| Compound | Symmetry | System | Functional | Remark | Result | observed |
|---|---|---|---|---|---|---|
| β-SiC | - | [110] axis strained uniaxially by +3% | DFT-PBE | without LO-TO splitting | highest Γ-point phonon frequency 776 1/cm | unstrained SiC (3C (zinc blende), F-43m): highest zone-centre phonon = 797.5 cm⁻¹ (292 K, FTIR reflectance) |
| VSe2 | - | atomically thin sheet | DFT-PBEsol | - | work function 5.01 eV | - |
| CoAgO2 | P4/mmm | - | DFT-PBE | not the ground state | density of electronic states g(E) within roughly 0.2 eV on either side of the Fermi level 0.913 states/eV per atom; average v_F 2.516 10⁵ m/s; spin polarization P close to the Fermi level -59.15 %; highest spin magnetic moment among all atomic sites 2.597 μ_B | - |
| InBPSb | R3m | - | PBEsol+D3(BJ) | - | lowest Γ-point phonon frequency excluding acoustic modes (imaginary reported as negative) 62.87 1/cm | - |
| GaBiSe2Te | R3m | - | PET-OMAD-S+D3(BJ) (machine-learned potential) | - | heat of formation -0.31 eV per atom | - |
| NaLiNb2O6 | R3 | -2.4% uniaxial strain along [0001], other dimensions held | DFT-r2SCAN | - | mean distance to the closest neighbouring atom 1.949 Å; shortest bond length from Na to its first coordination sphere 2.253 Å; largest Na–ligand distance in the first coordination shell 2.474 Å | - |
| InPO4 | Cmmm | - | DFT-PBEsol | - | atomic volume 10.0 Å³ per atom | InPO4 (Cmcm): volume = 11.75 Å³/atom (diffraction) |
| GeSiO4 | I-4 | +1.2% biaxial strain in the (110) plane | rigid-ion Morse (force field) | doubtful | atomic volume 19.0 Å³ per atom | - |